Formula; Space group; Case; Method; Remark; Result; lab value
KCoSiO4; Cc; -; r2SCAN meta-GGA; -; magnetization M 0.00 μ_B/atom; -
alpha-PbO2-type TiO2; -; -; GFN1-xTB (tight binding); without LO-TO splitting; highest-frequency Γ mode without LO–TO splitting 706 1/cm; TiO2 (rutile, P42/mnm): highest zone-centre phonon 826 cm⁻¹ (single crystal, B2g mode)
Pd5TlAs; P4/mmm, tetragonal; +2% uniaxial strain along [100]; SCAN; -; calculated energy gap 0.00 eV; -
TaTi2VSi4; Pmm2, orthorhombic; -; PET-OMAD-S (machine-learned potential); doubtful: it relaxed to a cell whose proportions differ from the given one's by over 8%; bulk modulus B0 150 GPa; -
δ-WN; -; +1% uniaxial strain along [1-100]; DFT (PBEsol); -; volume per atom 10.2 Å³ per atom; unstrained WN (P-6m2): volume 10.23 Å³/atom (diffraction)
PdPt3Ni4Si8; Pm, monoclinic; at 5 GPa; DFT (PBEsol); -; volume per atom 13.0 Å³ per atom; -
Co2NiSi6; Immm, orthorhombic; at 8 GPa; SCAN; -; electronic density of states near the Fermi level (within about 0.2 eV) 0.192 states/eV per atom; -
rhombohedral RbGeI3; -; -; r2SCAN meta-GGA; -; reciprocal of the direction-averaged inverse hole effective mass 0.150 mₑ; -
IrTi; Pm-3m, cubic; -; PW91; doubtful; avg. Fermi velocity vF 2.853 10⁵ m/s; -
B20 CoGe; -; -; RPBE; -; volume per atom 12.8 Å³ per atom; -
RbGeBr3; Pm-3m, cubic; at 2 GPa; DFT-LDA; -; bulk modulus B0 39 GPa; -
MgZn3O4; Pmm2, orthorhombic; -0.75% biaxial strain in the (001) plane; BLYP+D3; -; me* 0.22 mₑ; -